DFT results

| formula | space group | system | theory | result | expt. |
|---|---|---|---|---|---|
| C22H12S4 | P-1 | pressure: 4 GPa | HSE06+D3 | lattice constant a 5.628 Å; lattice constant b 7.191 Å; lattice constant c 17.73 Å; density 1.896 g/cm³; mean distance to the nearest neighbour 1.226 Å; shortest distance from S to its first shell of neighbours 1.721 Å | C22H12S4 (P-1): a = 5.929, b = 7.85, c = 18.07 Å (single crystal, 93.2 K, single-crystal X-ray diffraction, on the paper's own axes) |
| La3RhSe2 | I4/mmm | - | PET-OMat-S (machine-learned potential) | lowest optical phonon at the zone centre (negative if imaginary) 52.65 cm⁻¹ | - |
| CrFe2Ni9 | P4/mmm | - | PBEsol+DMFT | largest lasting moment of a d shell in the paramagnet 2.787 μB; largest instantaneous moment of a d shell 3.270 μB | - |
| CuSn2Sb3 | Cm | ε_biax = +0.5% in the (001) plane | DFT-PBEsol | density of states within about 0.4 eV of the Fermi level 0.233 states/eV per atom; energy relative to the unstrained cell 0.404 meV/atom; mean in-plane stress, positive in tension 0.458 GPa | - |